1. C<sub>12</sub>H<sub>16</sub>CdN<sub>2</sub>S<sub>8</sub> (#12), (010) biaxial strain, ε<sub>∥</sub> = +1.6%, ε<sub>⊥</sub> = 0: HSE06+D3(BJ) calculated band-gap energy 2.4 eV
2. SnGe<sub>4</sub>C (#8): LAK calculated band-gap energy 0.0 eV
3. C10H12N4O5S (P1): PBEsol+D3 calculated band-gap energy 3.1 eV
4. PbBF<sub>5</sub> (#31), with the lattice vectors of BaBF<sub>5</sub>: rSCAN calculated band-gap energy 5.9 eV
5. MgNi<sub>2</sub>AgSc<sub>4</sub> (#166): HISS calculated band-gap energy 0.0 eV
6. GaInTi<sub>6</sub>N<sub>2</sub> (#123): r2SCAN calculated band-gap energy 0.0 eV
7. MnTe (#129): HSE06 (remark: not the ground state) calculated band-gap energy 0.0 eV [measured: MnTe (P63/mmc): band gap = 1.3 eV (roughly, an indirect gap, at liquid-helium temperature, on a bulk sample)]
8. Ag<sub>2</sub>Cu<sub>7</sub> (#162): HSE06 calculated band-gap energy 0.0 eV
9. Hg<sub>2</sub>Zn<sub>3</sub>S<sub>4</sub>Te (#44), (001) plane strained biaxially by -0.8%: optB88-vdW calculated band-gap energy 0.0 eV
10. LaInHgS3 (Cmcm, No. 63): r2SCANh calculated band-gap energy 1.2 eV
11. La6SbPO6 (Cm): TPSS calculated band-gap energy 0.6 eV
12. ZrBi<sub>2</sub>CaO<sub>6</sub> (#146): MS2 calculated band-gap energy 3.2 eV
13. Sn<sub>2</sub>Hg<sub>5</sub>S<sub>7</sub> (#12), P = 2 GPa: HSE06 calculated band-gap energy 0.0 eV
14. Al<sub>2</sub>CuTi<sub>2</sub> (#107), (001) plane strained biaxially by +1%: r2SCAN calculated band-gap energy 0.0 eV
15. GeSc<sub>2</sub>S<sub>4</sub> (#69): PBEsol (remark: doubtful: it relaxed to a cell whose proportions differ from the given one's by over 8%) calculated band-gap energy 0.0 eV
16. Mo<sub>3</sub>Cr<sub>3</sub>Si<sub>2</sub> (#148), +2% [1-100] uniaxial strain: optPBE-vdW calculated band-gap energy 0.0 eV
17. ScPb2TaO6 (P21/c): PBEsol calculated band-gap energy 2.5 eV
18. MoGd<sub>2</sub>O<sub>2</sub> (#139): HSE06 calculated band-gap energy 0.0 eV
19. Pt<sub>4</sub>ZrSe<sub>8</sub>Te<sub>2</sub> (#156), with the lattice vectors of VPt<sub>4</sub>Se<sub>8</sub>Te<sub>2</sub>: HSE06+D3(BJ) calculated band-gap energy 0.0 eV
20. SnGe<sub>14</sub>Si (#160): PBEsol calculated band-gap energy 0.0 eV
21. B<sub>2</sub>Al<sub>4</sub>P<sub>3</sub>Sb<sub>3</sub> (#115): N12-SX calculated band-gap energy 0.4 eV
22. WSi (#198): HSEsol calculated band-gap energy 0.0 eV
23. Al<sub>5</sub>In<sub>2</sub>Sb<sub>6</sub>As (#160), (0001) plane strained biaxially by -4.5%: HSE06 calculated band-gap energy 0.6 eV
24. Sr6In2O (Fm-3m), -0.5% uniaxial strain along [111]: HSE06 calculated band-gap energy 0.0 eV